First-principles data

According to hybrid DFT (HSE06), ordered RbTe0.5Se0.5S2 (P1) (+1.2% uniaxial strain along [001]) has a mean electron mass of 0.88 electron masses. At the DFT (PBEsol) level, FeRu4In5 (P4/mmm) shows a volume of 16.1 Å³ per atom. According to DFT (r2SCAN), H4FeO2Cl2 (C2/m) (+1.5% uniaxial strain along [001]) has a lattice constant a of 7.186 Å, a lattice constant b of 8.611 Å, a lattice constant c of 3.639 Å, a density of 2.424 g/cm³, a mean distance to the nearest neighbour of 1.374 Å and a shortest distance from Fe to its first shell of neighbours of 2.067 Å. Experimentally, H4FeO2Cl2 (C2/m) has a = 7.352, b = 8.561, c = 3.637 Å (298 K, X-ray powder diffraction, on the paper's own axes). Experimentally, unstrained H4FeO2Cl2 (C2/m) has a density of 2.358 g/cm³. According to DFT (PBEsol), Sn2Hg2SeTe3 (I4/mmm) has a volume of 27.8 Å³ per atom. At the PET-OMAD-S (machine-learned potential) level, a sheet of ordered MoSSe0.5Te0.5 shows an energy of formation of -0.71 eV per atom. According to DFT (PBEsol), Co5Al (P-62m) (at 2 GPa) has a lattice constant a of 4.281 Å, a lattice constant c of 4.009 Å, a density of 8.395 g/cm³, a mean distance to the nearest neighbour of 2.453 Å, a shortest distance from Al to its first shell of neighbours of 2.472 Å and a longest distance from Al to its first shell of neighbours of 2.477 Å. According to r2SCAN+D3(BJ), Na4SrTe2F2 (P4/mmm) (at 4 GPa) has a lattice constant a of 4.450 Å, a lattice constant c of 10.72 Å, a density of 3.696 g/cm³, a mean distance to the nearest neighbour of 2.523 Å, a shortest distance from Sr to its first shell of neighbours of 3.147 Å and a longest distance from Sr to its first shell of neighbours of 3.147 Å. At the TM level, Ti6PtIn (Pm-3) (at 1.5 GPa) shows a density of states within about 0.2 eV of the Fermi level of 1.195 states/eV per atom. According to DFT (PBEsol), MgCdGe (F-43m) (+0.75% uniaxial strain along [111]) has a volume of 21.8 Å³ per atom. At the DFT-LDA level, YNaPb2S4 (P2/m) shows an energy of formation of -1.25 eV per atom. At the DFT (r2SCAN) level, Au2HgSiS3Se (Cm) shows a hole mass (harmonic mean over directions) of 0.453 m_e. According to r2SCAN+SOC, TiIr (Pm-3m) has a density of states within about 0.2 eV of the Fermi level of 1.479 states/eV per atom. At the MACE-MPA-0 (machine-learned potential) level, Ta6FeP2 (P-62m) shows an energy of formation of -0.45 eV per atom. According to hybrid DFT (HSE06), CsAlS2 (C2/c) (on the lattice of CsAlSe2) has a calculated band gap of 4.12 eV. According to DFT (r2SCAN), In2BAl2N5 (I-4m2) has a calculated smallest direct gap of 1.423 eV. At the MGGAC level, InAl6As3Sb4 (R3m) shows a hole mass (harmonic mean over directions) of 0.300 m_e.